First-principles data

rhombohedral Ba2BiTaO6, Zr_{Ba} defect, 1 in every 6 substituted; r²SCANh; theoretical largest spacing between adjacent energy levels near the Fermi level: 2.082 eV; theoretical occupied-unoccupied gap: 1.600 eV; vs lab value: Ba2BiTaO6 (R-3): band gap 3.2 eV (film, 40 nm, optical absorption)
tetragonal Ca2Cu4AlGe3 (P-4m2, no. 115), neutral Vac_{Ge} defect (5-fold site), supercell of 30 atoms; LDA; DOS near EF (about ±0.4 eV): 0.406 states/eV per atom
tetragonal Sr4ZnIn3 (P4/mmm, no. 123); LDA; theoretical band gap Eg: 0.00 eV
Mg4La2PdAu (Amm2), Cu substituting for Au, 1 in 4; PET-OMat-S (machine-learned potential); substitution energy E_sub: 1.41 eV
rhombohedral Ba3UAgS6 (R-3c, no. 167), Ta_{U} defect, 1 in every 4 substituted; HSE06; total spin moment ms of the cell: 3 μB; maximum local spin moment: 1.113 μB
tetragonal KNa2NiO2 (I4/mmm, no. 139), Sn_{Ni} defect, 1 in every 5 substituted; HISS; total spin moment ms of the cell: 5 μB; maximum local spin moment: 0.947 μB
cubic Rb2SiF6(110) slab (Fm-3m, no. 225), 8.9-Å-thick slab; r²SCAN; surface energy σ: 0.22 J/m2
trigonal Cr4TiSe8 (P-3m1, no. 164); r²SCAN; DOS near EF (about ±0.4 eV): 0.309 states/eV per atom; spin polarization near the Fermi level: 56.44 %; maximum local spin moment: 3.104 μB
trigonal Zr6CoSi2 (P31m, no. 157), Zn_{Co} defect, 1 in every 6 substituted; r²SCAN; substitution energy E_sub: -0.10 eV
orthorhombic Ca5Ga2Al (Fmmm, no. 69), Zn_{Ga} defect, 1 in every 8 substituted; r²SCAN+SOC (remark: doubtful: it includes the strain energy of another functional's geometry); substitution energy E_sub: 0.71 eV
tetragonal Mg2GeO4 (I41/amd, no. 141), Mo_{Ge} defect, 1 in every 4 substituted; HSE06; a-axis lattice constant: 5.877 Å; c: 8.322 Å; average bond length at the dopant site (4 nearest neighbors): 1.915 Å; per-atom volume change ΔV/V0: 2.675 %
HfSb2 (P4/nmm), Ta substituting for Hf, 1 in 8; r²SCAN+SOC; DOS near EF (about ±0.4 eV): 0.321 states/eV per atom